{"compound": "Ni11Fe2O14", "space_group": "P-1", "method": "HSE06", "largest atomic magnetic moment [Bohr magnetons]": 3.99, "μ_0M_s [T]": 0.37, "energy advantage of parallel spin alignment over the best alternative arrangement [meV per magnetic atom]": -99}
{"compound": "MgTaN2", "space_group": "P63/mmc", "method": "r2SCAN", "remark": "the magnetic order is undecided", "largest atomic magnetic moment [Bohr magnetons]": 0.25, "μ_0M_s [T]": 0.20, "abs((N_↑ − N_↓)/(N_↑ + N_↓)) at E_F [%]": 61, "energy advantage of parallel spin alignment over the best alternative arrangement [meV per magnetic atom]": 0.0}
{"compound": "Mn11Ta4O21", "space_group": "P-3c1", "method": "r2SCAN+U", "largest atomic magnetic moment [Bohr magnetons]": 4.21, "μ_0M_s [T]": 0.00, "energy advantage of parallel spin alignment over the best alternative arrangement [meV per magnetic atom]": -39}
{"compound": "BaLaSb", "space_group": "I4/mmm", "method": "r2SCAN+rVV10", "remark": "the magnetic order is undecided", "largest atomic magnetic moment [Bohr magnetons]": 0.37, "μ_0M_s [T]": 0.08, "abs((N_↑ − N_↓)/(N_↑ + N_↓)) at E_F [%]": 38, "energy advantage of parallel spin alignment over the best alternative arrangement [meV per magnetic atom]": 1}
{"compound": "Li2Co3O6", "space_group": "P-3m1", "method": "r2SCAN+U+rVV10", "largest atomic magnetic moment [Bohr magnetons]": 0.94, "μ_0M_s [T]": 0.00, "energy advantage of parallel spin alignment over the best alternative arrangement [meV per magnetic atom]": -31}
{"compound": "TaSi2N4", "space_group": "P63/mmc", "method": "r2SCAN", "largest atomic magnetic moment [Bohr magnetons]": 0.28, "μ_0M_s [T]": 0.00, "energy advantage of parallel spin alignment over the best alternative arrangement [meV per magnetic atom]": -47}
{"compound": "Ta3CrC4", "space_group": "Pm-3m", "method": "r2SCAN", "remark": "the magnetic order is undecided", "largest atomic magnetic moment [Bohr magnetons]": 2.25, "μ_0M_s [T]": 0.31, "abs((N_↑ − N_↓)/(N_↑ + N_↓)) at E_F [%]": 5, "energy advantage of parallel spin alignment over the best alternative arrangement [meV per magnetic atom]": 6}
{"compound": "K2GdBr5", "space_group": "Pnma", "method": "r2SCAN", "remark": "the magnetic order is undecided", "largest atomic magnetic moment [Bohr magnetons]": 6.99, "μ_0M_s [T]": 0.32, "energy advantage of parallel spin alignment over the best alternative arrangement [meV per magnetic atom]": 0.0}
{"compound": "SrCa3Ni13", "space_group": "R3m", "method": "r2SCAN", "largest atomic magnetic moment [Bohr magnetons]": 0.59, "μ_0M_s [T]": 0.24, "abs((N_↑ − N_↓)/(N_↑ + N_↓)) at E_F [%]": 56, "energy advantage of parallel spin alignment over the best alternative arrangement [meV per magnetic atom]": 5}
{"compound": "La2CoHfO6", "space_group": "P21/c", "method": "r2SCAN+U+rVV10", "largest atomic magnetic moment [Bohr magnetons]": 2.63, "μ_0M_s [T]": 0.00, "energy advantage of parallel spin alignment over the best alternative arrangement [meV per magnetic atom]": -2}
{"compound": "NdCo4B", "space_group": "P6/mmm", "method": "r2SCAN", "remark": "4f moments left out; the magnetic order is undecided", "largest atomic magnetic moment [Bohr magnetons]": 1.93, "μ_0M_s [T]": 0.67, "abs((N_↑ − N_↓)/(N_↑ + N_↓)) at E_F [%]": 31, "experiment": "ordered moment 2.4 μB (for Nd, 2 K, 1a site), saturation moment per atom 0.967 μB"}
{"compound": "Nb3Mo18Tc4S47", "space_group": "P31m", "method": "r2SCAN+rVV10", "remark": "the magnetic order is undecided", "largest atomic magnetic moment [Bohr magnetons]": 2.88, "μ_0M_s [T]": 0.03, "energy advantage of parallel spin alignment over the best alternative arrangement [meV per magnetic atom]": 0.0}
{"compound": "V5S8", "space_group": "P3m1", "method": "r2SCAN", "largest atomic magnetic moment [Bohr magnetons]": 1.76, "μ_0M_s [T]": 0.00, "abs((N_↑ − N_↓)/(N_↑ + N_↓)) at E_F [%]": 0.00, "energy advantage of parallel spin alignment over the best alternative arrangement [meV per magnetic atom]": -27, "experiment": "V5S8 (C2/m): ordered moment 1.5 μB (for V, neutron diffraction)"}
{"compound": "Co2TcO4(OH)3", "space_group": "R-3", "method": "r2SCAN+U+rVV10", "remark": "the magnetic order is undecided", "largest atomic magnetic moment [Bohr magnetons]": 2.60, "μ_0M_s [T]": 0.24, "energy advantage of parallel spin alignment over the best alternative arrangement [meV per magnetic atom]": -12}
{"compound": "Na3MnO4", "space_group": "Pmn21", "method": "r2SCAN", "remark": "the magnetic order is undecided", "largest atomic magnetic moment [Bohr magnetons]": 1.48, "μ_0M_s [T]": 0.20, "energy advantage of parallel spin alignment over the best alternative arrangement [meV per magnetic atom]": 0.0}
{"compound": "Mg6V2O9", "space_group": "R-3", "method": "r2SCAN", "remark": "the magnetic order is undecided", "largest atomic magnetic moment [Bohr magnetons]": 1.47, "μ_0M_s [T]": 0.00}